We ran BLYP on Mo3Ru5 [Pmm2, No. 25] ((001) in-plane biaxial strain of +3%) and found that its average DOS within approximately ±0.2 eV of the Fermi level is 1.078 states/eV per atom.

When S2SnZr [R-3m, No. 166] is calculated with LDA (VWN), the average DOS within approximately ±0.2 eV of the Fermi level is 0.568 states/eV per atom and the average Fermi velocity is 5.433 10⁵ m/s.

When WC-type NNb [P-6m2, No. 187] is calculated with DFT (PBE), the average DOS within approximately ±0.2 eV of the Fermi level is 0.113 states/eV per atom, the Voigt–Reuss–Hill shear modulus is 213.4 GPa, the Young's modulus E in the Hill approximation is 521.8 GPa, the C11 is 566.1 GPa, the C12 is 204.0 GPa and the C13 is 132.2 GPa. When NNb (hexagonal epsilon, P63/mmc) is measured, the shear modulus is 201 GPa (ceramic, 300 K, ultrasonic measurements). When NNb (ε, hexagonal, P63/mmc) is measured, the Young's modulus is 480 GPa.

We ran DFT (LDA) on BC3CoSc3 [Cm, No. 8] (uniaxial strain ∥ [100]: -1.5%) and found that its average DOS within approximately ±0.2 eV of the Fermi level is 0.507 states/eV per atom, its strain energy is 2.420 meV atom⁻¹ and its uniaxial stress σ (positive in tension) is -4.248 GPa.

When Co3Ge2SiTi3 [P-6, No. 174] ((0001) in-plane biaxial strain of +2%) is calculated with DFT (PBEsol), the average DOS within approximately ±0.2 eV of the Fermi level is 0.927 states/eV per atom, the strain energy is 8.534 meV atom⁻¹ and the half-trace of the in-plane stress tensor (compression negative) is 4.850 GPa.

When FePd [P-6m2] is calculated with DFT (PBEsol), the average DOS within approximately ±0.2 eV of the Fermi level is 0.887 states/eV per atom, the average Fermi velocity is 3.440 10⁵ m/s, the spin polarisation near the Fermi level is -68.36 %, the Voigt–Reuss–Hill shear modulus is 73.95 GPa, the Young's modulus E in the Hill approximation is 196.9 GPa and the C11 is 299.5 GPa.

When CoGe2Ni2PtSi2 [Pm, No. 6] is calculated with DFT (r2SCAN), the average DOS within approximately ±0.2 eV of the Fermi level is 0.272 states/eV per atom.

When BiInNi2 [Pmm2, No. 25] (P = 4 GPa) is calculated with optB88-vdW, the average DOS within approximately ±0.2 eV of the Fermi level is 0.417 states/eV per atom and the average Fermi velocity is 5.352 10⁵ m/s.